Formula & Symmetry & Method & Remark & Highest Γ-point phonon frequency [cm^-1] & experimental value \\
\hline
GeHf$_2$O$_8$Ti & I$\bar{4}$ & r2SCAN meta-GGA & without LO-TO splitting & 795 & - \\
WO2(SeO3) & P21/m & r2SCAN+D4 & without LO-TO splitting & 1030 & - \\
AlGeO$_3$ & C2/m & HSE06 hybrid DFT & without LO-TO splitting & 869 & - \\
CuBe4O5 & P-4m2 & r2SCAN+U & without LO-TO splitting & 1066 & - \\
zinc-blende GaP & F-43m & HSE06+D3 & without LO-TO splitting & 378 & highest zone-centre phonon 367.3 cm⁻¹ (zinc blende, 300 K, Raman scattering) \\
scrutinyite-type tin(IV) oxide & - & r2SCAN meta-GGA & without LO-TO splitting & 743 & SnO2 (P42/mnm): highest zone-centre phonon 781 cm⁻¹ (Raman) \\
sodium rhenate(VII) & P$\bar{1}$ & r2SCANh & without LO-TO splitting & 1044 & - \\
As$_2$Mg$_4$Te & Fd$\bar{3}$m & HSEsol & without LO-TO splitting & 342 & - \\
Ba$_4$Ga$_5$Mg$_5$Na$_5$Se$_{20}$Sr & I$\bar{4}$ & r2SCAN meta-GGA & without LO-TO splitting & 323 & - \\
BiNb$_3$O$_9$ & Pc & HSE06 hybrid DFT & without LO-TO splitting & 958 & - \\
aluminium perrhenate & Ia$\bar{3}$ & r2SCANh & without LO-TO splitting & 1080 & - \\
WO3 & Fd-3m & r2SCAN+U & without LO-TO splitting & 989 & - \\
Sr2B6O11 & P-1 & r2SCAN+rVV10 & without LO-TO splitting & 1619 & - \\
calcium metatantalate & P$\bar{3}$1m & r2SCAN meta-GGA & without LO-TO splitting & 760 & - \\
AlB$_3$CaO$_7$ & P3m1 & r2SCAN meta-GGA & without LO-TO splitting & 1290 & - \\
BeO$_7$W$_3$ & P6$_3$ & r2SCANh & without LO-TO splitting & 973 & - \\